First-principles data

compound  space group  case  functional  remark  result  experimental value
LaPt2Au  No. 12  -  BEEF-vdW  -  electronic DOS in a window of about ±0.4 eV centered on the Fermi energy 0.369 states/eV per atom  -
Co2B  No. 140  under 8 GPa  HSE12s  doubtful: it relaxed to a cell whose proportions differ from the given one's by over 8%  theoretical VBM–CBM gap 0.0 eV  Co2B (I4/mcm) at ambient pressure: band gap = 0 eV (a metal, no gap)
BaSr2MgO  No. 123  -  MACE-MPA-0 (machine-learned potential)  -  min. optical phonon freq. at Γ (imag. as negative) 43.59 1/cm  -
Hg4SSe2Te  Pmm2  on the lattice of Cd4SSe2Te  LDA  -  theoretical VBM–CBM gap 0.0 eV  -
CaSn2S3  No. 139  -  PBEsol  doubtful: the k-mesh, or the interpolation on it, may be too coarse  absorption edge at α = 10 μm⁻¹ 0.589 eV  -
TaCu2Al  No. 123  at the lattice parameters of TaRh2Al  AM05  doubtful  average Fermi velocity 5.845 10⁵ m/s  -
wurtzite InAs  No. 186  +2% strain along the [11-20] axis, no transverse cell relaxation  r2SCAN  -  theoretical VBM–CBM gap 0.0 eV  InAs (wurtzite, P63mc): band gap = 0.48 eV (nanostructure, 10 K, polarized photocurrent spectroscopy)
PbZrP2O8  No. 164  at the lattice parameters of BaZrP2O8  LDA  -  theoretical direct band gap 4.110 eV  -
1T-SnSe2  No. 164  under 1 GPa  DD-r2SCANH  -  theoretical VBM–CBM gap 1.3 eV  SnSe2 (P-3m1) at ambient pressure: band gap = 1.0 eV
CaPdH2  No. 166  -  RPA@r2SCAN  -  ΔH_f -0.5 eV atom⁻¹  -
Y3Au2In  P4/mmm  -1% biaxial strain in the (100) plane  HSE06  -  electronic DOS in a window of about ±0.2 eV centered on the Fermi energy 0.464 states/eV per atom; energy relative to the unstrained structure 2.565 meV atom⁻¹; average of the two in-plane principal stresses (tension taken as positive) -1.557 GPa  -
CeCoIrGe2  I-4m2  -  PBEsol  -  D_calc 10.64 g/cm³; mean NN distance 2.545 angstrom; lattice constant a 4.031 angstrom; cell parameter along the c axis 10.31 angstrom; average distance from the Ce site to its 16 nearest neighbors 3.196 angstrom  -
WAu2  Immm  -  PBEsol  -  D_calc 19.66 g/cm³; mean NN distance 2.777 angstrom; lattice constant a 2.831 angstrom; b-axis length 4.096 angstrom; cell parameter along the c axis 8.419 angstrom; average distance from the Au site to its 12 nearest neighbors 2.847 angstrom  -
B2NP  No. 156  (10-10) in-plane biaxial strain of +2%  optB88-vdW  -  V/N 9 Å3/atom  -
In3Ga3P4Sb2  No. 156  under +1.5% shear between [11-20] and [1-100]  PET-OMat-S (machine-learned potential)  -  min. optical phonon freq. at Γ (imag. as negative) 27.17 1/cm  -
NOCl  No. 14  under 6 GPa  HSE12  -  theoretical direct band gap 2.913 eV  -
Mg2Sc2Co  I4/mmm  -  LDA  -  theoretical VBM–CBM gap 0.0 eV  -
VCr2W3Pt6  No. 12  -  PET-OMat-S (machine-learned potential)  -  V/N 15 Å3/atom  -
ordered NaSn0.5Ge0.5I3  No. 146  -  r2SCAN  doubtful: this method may have relaxed the cell to another structure than the given one  theoretical direct band gap 2.170 eV  -
CsGaCdBr6  No. 149  -  PBEsol  -  G_Hill 5.42 GPa; VRH-averaged elastic modulus E 14.49 GPa; C11 27.87 GPa; C12 14.32 GPa; C13 9.67 GPa  -
Zr5Co  No. 123  under +4.5% shear between [100] and [001]  HSEsol  -  min. optical phonon freq. at Γ (imag. as negative) 63.22 1/cm  -
B5NAs4  No. 44  -  LDA  doubtful: it includes the strain energy of another functional's geometry  ΔH_f -0.1 eV atom⁻¹  -
Zr4SnC2Sb  No. 187  -  MACE-MPA-0 (machine-learned potential)  -  ΔH_f -0.8 eV atom⁻¹  -
Sr3S2Se  P-3m1  -  PET-MAD-S 1.6 (machine-learned potential)  -  ΔH_f -2.5 eV atom⁻¹  -
Y2In2Se5S  Cm  -  rVV10  -  bulk elastic modulus 37 GPa  -
Zr2O  No. 164  -  LDA  -  electronic DOS in a window of about ±0.2 eV centered on the Fermi energy 0.330 states/eV per atom; average Fermi velocity 4.683 10⁵ m/s  -
TaPt5  Cmmm  at 4 GPa  r2SCAN  without LO-TO splitting  highest phonon wavenumber at q = 0 (without LO–TO splitting) 185 1/cm  -
BeZnSn2P2As2  No. 1  -  r2SCAN  -  directionally averaged hole effective mass (harmonic mean) 0.204 m₀  -
LaNi4Ge  No. 65  -  HSE06  -  electronic DOS in a window of about ±0.4 eV centered on the Fermi energy 0.421 states/eV per atom  -
SnS2  No. 137  -  DD-PBE0  -  theoretical VBM–CBM gap 2.1 eV  SnS2 (P-3m1): band gap = 2.2 eV (298 K, direct)
WRu3AlGa  No. 139  -  LDA  -  electronic DOS in a window of about ±0.4 eV centered on the Fermi energy 0.562 states/eV per atom  -
Cs2KAl3Bi3H3  No. 146  -  HSE06  -  D_calc 4.812 g/cm³; mean NN distance 2.228 angstrom; lattice constant a 7.850 angstrom; cell parameter along the c axis 19.71 angstrom; average nearest-neighbor distance around Cs (CN = 3) 2.901 angstrom; average nearest-neighbor distance around K (CN = 3) 2.693 angstrom  -